Computed values

Bi5SbS9, 2D slab; optB88-vdW; theoretical electronic band gap: 0.96 eV
SrRuO3 in I4/mcm; AM05; magnetic moment: 0.33 μB/atom; vs experiment: SrRuO3 (orthorhombic perovskite, Pnma): saturation moment per atom 0.32 μB (single crystal, magnetization)
SnCuO2, 2D slab, +1.2% in-plane uniaxial strain perpendicular to the shortest lattice vector; PBE+D3(BJ) (remark: doubtful); N(E) within ~0.2 eV of EF: 0.238 states/eV per atom; energy relative to the unstrained structure: 0.983 meV atom⁻¹
CdSiO3 in R-3c, at the lattice parameters of MgSiO3; GGA-PBE; mean distance to the closest neighbouring atom: 1.853 Å; mean distance between the cadmium site and the 6 closest atoms: 2.348 Å
TaNbCo4 in P-6m2, (0001) plane strained biaxially by -1.6%; GGA-PBE; N(E) within ~0.4 eV of EF: 1.495 states/eV per atom; mean biaxial stress (tension positive): -6.396 GPa
SnHgSeTe in P4/mmm; GGA-PBE; N(E) within ~0.2 eV of EF: 0.245 states/eV per atom; Fermi velocity averaged over the Fermi surface: 7.963 10⁵ m/s
Ba2ZrPbO6 in P4/mmm, -1% [110] uniaxial strain; PET-OMat-S+D3(BJ) (machine-learned potential); energy relative to the unstrained structure: 0.929 meV atom⁻¹; uniaxial stress (tension positive): -1.940 GPa
Mn2PCl in P3m1, magnetic ordering: ferromagnetic; PW91 (remark: doubtful: it includes the strain energy of another functional's geometry); enthalpy of formation: -0.23 eV atom⁻¹
HfTi3O8 in Cmmm; revPBE; theoretical electronic band gap: 2.08 eV
TaZr2N3 in I4/mmm, +3% [100] uniaxial strain; r²SCAN; average volume per atom: 11.7 A^3/atom
Cd3MnTe4 in Pmm2; r²SCAN; conduction-band effective mass: 0.15 mₑ
Li7TaO6 in R3, -1.5% uniaxial strain along [0001]; LDA; length of lattice vector a: 5.470 Å; c lattice constant: 14.20 Å; mass density: 4.409 g cm⁻³; mean distance to the closest neighbouring atom: 1.885 Å; min. O–1NN distance: 1.827 Å; first-shell O bond distance (max.): 2.046 Å
RuCo2NiSi8 in P2/m, (100) plane strained biaxially by -1.2%; r²SCAN; N(E) within ~0.4 eV of EF: 0.324 states/eV per atom
InGe2SbS5, 2D slab; GGA-PBE (remark: doubtful); electron affinity χ: 4.67 eV
InP3O9 in Cc; r²SCAN; average volume per atom: 13.3 A^3/atom; vs experiment: volume 13.12 Å³/atom (diffraction)
NbWSe4 in P-6m2; GFN1-xTB (tight binding) (remark: doubtful: it relaxed to a cell whose proportions differ from the given one's by over 8%); N(E) within ~0.2 eV of EF: 0.777 states/eV per atom